First-principles data

We ran DFT-PBE on Pb2MgSSe2 (Immm) ((010) in-plane biaxial strain of +1%) and found that its volume is 27 Å³/atom. When Sn7Si (P3m1) (+0.75% biaxial strain in the (10-10) plane) is calculated with DFT (r2SCAN), the volume is 34 Å³/atom. In the lab, BaHgO2 (P6322) shows a volume of 20.59 Å³/atom (diffraction). We ran SevenNet-l3i5 (machine-learned potential) on BaHgO2 (R-3m) and found that its volume is 25 Å³/atom. When lithium aluminum disulfide (R3m) is calculated with PET-OMat-S (machine-learned potential), the volume is 20 Å³/atom. When TiMoS2Se2 (P3m1) (+0.5% [11-20] uniaxial strain) is calculated with PBE+D3(BJ), the volume is 19 Å³/atom. We ran revPBE on zinc-blende Si0.5Ge0.5 (F-43m) and found that its volume is 22 Å³/atom. We ran MACE-MPA-0 (machine-learned potential) on Pb2SbPO6 (Fm-3m) and found that its volume is 13 Å³/atom. When VTiCN (R3m) (+1.2% [0001] uniaxial strain) is calculated with DFT-PBEsol, the volume is 9 Å³/atom.